Computed values

## BaCaBiF (P4/nmm)
WC results
average volume per atom: 29.6 Å³ per atom

## CdZn3S4 (Amm2)
SevenNet-0 (machine-learned potential) results
average volume per atom: 21.6 Å³ per atom

## monoclinic bismuth niobate (BiNbO4) (C2/c, No. 15), +2% equibiaxial strain in (001)
r²SCAN results
average volume per atom: 13.5 Å³ per atom
observed: unstrained BiNbO4 (P-1): volume 13.55 Å³/atom (diffraction)

## orthorhombic AuSi2P3 (Imm2, No. 44)
PBEsol+D3(BJ) results
average volume per atom: 18.4 Å³ per atom

## tetragonal CoPd3 (P4/mmm, No. 123), -2% equibiaxial strain in (001)
MEAM (force field) results
average volume per atom: 13.6 Å³ per atom

## monoclinic Au2Ag8InSn (Cm, No. 8)
GGA-PBEsol results
average volume per atom: 17.6 Å³ per atom

## tetragonal Pd5Zn2Cu (I4/mmm, No. 139)
r²SCAN results
average volume per atom: 14.1 Å³ per atom

## Mn (R-3m), +1% biaxial strain in the (0001) plane
MS-B86bl results
average volume per atom: 10.5 Å³ per atom
observed: unstrained Mn (I-43m): volume 12.20 Å³/atom (diffraction)

## tetragonal VPd (P4/mmm, No. 123)
r²SCAN results
average volume per atom: 13.9 Å³ per atom

## perovskite KMgF3 (Pm-3m)
HSEsol results
average volume per atom: 12.4 Å³ per atom
observed: volume 12.70 Å³/atom (diffraction)

## tetragonal MgIn2GeN4 (I-42m, No. 121)
HSE results
average volume per atom: 13.5 Å³ per atom

## trigonal Zr5WC3 (P3m1, No. 156)
HSE results
average volume per atom: 16.2 Å³ per atom

## YInSe3 (Pnma)
GGA-PBEsol results
average volume per atom: 24.4 Å³ per atom

## rhombohedral Sr2IrNi (R3m, No. 160)
HSE06+D3(BJ) results
average volume per atom: 28.2 Å³ per atom

## tetragonal LiAu2SbS4 (I-4, No. 82)
SOGGA11 results
average volume per atom: 24.2 Å³ per atom

## PtCoNi2Ge2 (P4mm)
HSE results
average volume per atom: 12.7 Å³ per atom

## rhombohedral ordered AlP0.5Sb0.5 (R3m, No. 160)
GGA-PBEsol results
average volume per atom: 24.5 Å³ per atom

## monoclinic ordered PbSe0.5S0.5 (C2/m, No. 12)
HSE results
average volume per atom: 28.0 Å³ per atom

## orthorhombic SrSn2Se3 (Immm, No. 71)
GGA-PBEsol results
average volume per atom: 27.7 Å³ per atom

## MgZnCdSSe2 (Cc)
GGA-PBEsol results
average volume per atom: 24.2 Å³ per atom

## tetragonal In2SnS (I-42d, No. 122), +0.75% equibiaxial strain in (001)
PET-OMat-S (machine-learned potential) results
average volume per atom: 32.5 Å³ per atom

## monoclinic AlB3N4 (Pm, No. 6), under uniaxial strain of -0.5% in the [001] direction
rev-vdW-DF2 results
average volume per atom: 7.6 Å³ per atom

## HfO2 (P42/nmc), +4.5% uniaxial strain along [001]
r²SCAN results
average volume per atom: 11.3 Å³ per atom
observed: unstrained HfO2 (P21/c): volume 11.53 Å³/atom (diffraction)

## Pb2ZnSnSe4 (P2/m)
optPBE-vdW results
average volume per atom: 27.2 Å³ per atom

## Rb3AuCl2 (Immm)
vdW-DF2 results
average volume per atom: 39.6 Å³ per atom

## monoclinic ordered Mg0.5Hg0.5GeTe2 (P2/m, No. 10)
r²SCAN results
average volume per atom: 27.1 Å³ per atom

## tetragonal CdCu2SiSe4 (I-42m, No. 121)
MACE-MPA-0 (machine-learned potential) results
average volume per atom: 23.2 Å³ per atom

## tetragonal La2FeAlO6 (I4/m, No. 87), +3% equibiaxial strain in (001)
r2SCAN+rVV10 results
remark: not the ground state
average volume per atom: 11.9 Å³ per atom

## Cs2KRhCl6 (Fm-3m)
r²SCAN results
average volume per atom: 30.2 Å³ per atom

## chalcopyrite lithium indium telluride, +0.8% equibiaxial strain in (110)
PBEsol+D3(BJ) results
average volume per atom: 31.0 Å³ per atom

## cubic calcium hexafluorozirconate (Fm-3m, No. 225), +1.6% equibiaxial strain in (001)
r²SCAN results
average volume per atom: 20.0 Å³ per atom

## GaAl7N8 (P3m1)
LDA results
average volume per atom: 10.4 Å³ per atom